Calculated properties

formula & symmetry & system & functional & remark & result & experiment \\
\hline
chalcopyrite LiInTe$_2$ & I$\bar{4}$2d & - & r2SCAN+rVV10 & - & Wulff shape elongation 1.12; degree of flatness of the equilibrium particle shape 1; fractional area of the dominant set of symmetry-equivalent faces on the Wulff polyhedron 45 %; mean surface energy of the equilibrium morphology 0.446 J/m^2; nanoparticle formation energy (size 5 nm) -0.629 eV/atom; sphericity of the Wulff shape 0.93 & - \\
Co-Sn compound Co$_2$Sn$_{13}$ & P$\bar{1}$ & (001) surface plane, no spin & r²SCAN & - & surface energy γ 0.45 J/m^2 & - \\
yttrium indium telluride YInTe$_3$ & Ama2 & - & HSE06 & - & calculated direct band gap 1.59 eV; bandgap calculated with spin–orbit coupling (SOC) 1.19 eV & - \\
Zr-Cu-Bi compound Zr$_5$CuBi$_3$ & P6$_3$/mcm & (11$\bar{2}$0) surface plane & r2SCAN+rVV10 & - & work function Φ 4.01 eV & - \\
scandium germanide Sc$_3$Ge$_2$ & P4/mbm & - & r²SCAN & the magnetic order is undecided & maximum atomic magnetic moment μ$_{max}$ 0.05 Bohr magnetons; J$_s$ 0.03 T; magnitude of the spin polarisation of the Fermi-level density of states 9 %; energy of the lowest non-ferromagnetic order relative to the ferromagnetic state 0.0 meV per magnetic atom & - \\
Rh-Bi compound RhBi$_2$ & P2$_1$/c & - & r2SCAN+rVV10 & - & atomic volume 24.4 Å^3/atom & volume 24.14 Å³/atom (diffraction) \\
AgNi7Ta16O48 & P-1 & - & r2SCAN+U & - & atomic volume 11.4 Å^3/atom & - \\
ordered Sc$_{0.25}$Ga$_{0.75}$N & Cm & Sc$_{\mathrm{i}}$ defect & the study of a defect (r2SCAN, against HSE06's band edges) & - & E$_f$(defect) at E$_F$ = (E$_V$ + E$_C$)/2 for the most favorable chemical potentials 3.83 eV; interstitial E$_f$ at E$_F$ = E$_g$/2 (elemental chemical potential) 0.78 eV & - \\
silver indium gallium selenide Ag$_2$InGaSe$_4$ & I$\bar{4}$ & (101) surface plane & r²SCAN & - & surface energy γ 0.34 J/m^2 & - \\
chalcopyrite AgInTe$_2$ (110) & - & atoms: as cut, against: water & r2SCAN+rVV10 & - & semi-local DFT ionization potential (IP) 5.00 eV; semi-local DFT electron affinity (EA) 4.45 eV & - \\
platinum gallium germanide PtGaGe & F$\bar{4}$3m & - & r²SCAN & - & atomic volume 17.7 Å^3/atom & - \\
spinel MgGa$_2$O$_4$ & - & - & HSE06 & - & calculated direct band gap 5.17 eV & - \\
lead gallium oxide PbGaO$_2$ & R$\bar{3}$m & - & r²SCAN & - & net magnetic moment μ 0.00 μB/atom & - \\
Nb-Co-Ru compound NbCoRu & Imma & - & r²SCAN & - & crystallographic density D$_x$ 9.83 g cm⁻³; energy above the convex hull of competing phases 118 meV/atom; cohesion energy 5.91 eV/atom; electronic DOS g(E$_F$) 0.91 per eV per atom & - \\
titanium nitride Ti$_4$N & C2/m & - & r²SCAN & - & net magnetic moment μ 0.00 μB/atom & - \\
gallium hafnium nitride GaHf$_6$N$_4$ & Cmcm & - & r²SCAN & - & crystallographic density D$_x$ 13.23 g cm⁻³; energy above the convex hull of competing phases 61 meV/atom; cohesion energy 6.97 eV/atom; electronic DOS g(E$_F$) 0.33 per eV per atom & - \\
strontium zirconium titanium oxide Sr$_4$Zr$_3$TiO$_{12}$ & P$\bar{1}$ & - & HSE06 & - & bandgap calculated with spin–orbit coupling (SOC) 4.26 eV; crystallographic density D$_x$ 5.39 g cm⁻³; energy above the convex hull of competing phases 14 meV/atom & - \\
Y4Se5S & C2/m & - & r2SCAN+rVV10 & - & net magnetic moment μ 0.00 μB/atom & - \\
Mn3FeSi4 & R3 & - & r²SCAN & - & lowest antisite pair formation energy 0.06 eV & - \\
Y2Cl3 & C2/m & - & vdW-DF3-opt2 & - & net magnetic moment μ 0.00 μB/atom & - \\
Ni-Pd compound Ni$_2$Pd & I4/mmm & - & r²SCAN & - & net magnetic moment μ 0.61 μB/atom & - \\
CaGe(BO3)2 & R-3 & - & HSE06 & - & calculated energy band gap 6.66 eV & - \\
Mn-Co-Ga compound Mn$_3$Co$_3$Ga$_2$ & R3m & (11$\bar{2}$0) surface plane, slab: large & RPBE & - & E$_{ad}$ of H using RPBE -0.71 eV; E$_{ad}$ of Cl using RPBE -1.58 eV; DFT-RPBE ΔΔE_ads(H − Cl) 0.87 eV & - \\
Na2ZnGe2S6 & Cc & - & r²SCAN & - & bulk modulus B$_0$ 25 GPa & - \\
Tm-Lu-Os compound TmLuOs & Pnma & (210) surface plane & r²SCAN & - & work function Φ 3.47 eV & - \\
scandium zirconium nitride ScZr$_4$N$_4$ & I4/m & - & RPBE & - & E$_{ads}$ of CO (RPBE) -3.147 eV & - \\
AgCuCdSiTe$_4$ & I$\bar{4}$ & - & r²SCAN & - & formation energy from the elements -0.23 eV/atom & - \\
Zr-Nb-Tc compound ZrNb$_2$Tc & Immm & (013) surface plane & r²SCAN & - & work function Φ 3.67 eV & - \\
Rb2NaCrO3(OH)3 & R3 & no spin & r²SCAN & - & formation energy from the elements -1.59 eV/atom & - \\
Gd2Ni2In & Cmmm & - & r²SCAN & - & maximum atomic magnetic moment μ$_{max}$ 7.09 Bohr magnetons; J$_s$ 0.00 T; magnitude of the spin polarisation of the Fermi-level density of states 0.00 %; energy of the lowest non-ferromagnetic order relative to the ferromagnetic state -6 meV per magnetic atom & - \\
Ag$_{24}$IrP$_7$Te$_{32}$ & P1 & - & HSE06 & - & calculated energy band gap 0.63 eV & - \\
Be$_2$Sn$_2$AsP$_3$ & C2 & Ti$_{\mathrm{Sn}}$ defect & the study of a defect (r2SCAN, against HSE06's band edges) & - & E$_f$(defect) at E$_F$ = (E$_V$ + E$_C$)/2 for the most favorable chemical potentials 1.64 eV; formation energy of the defect on its preferred site (Fermi level at midgap, most favourable chemical potentials) 1.64 eV & - \\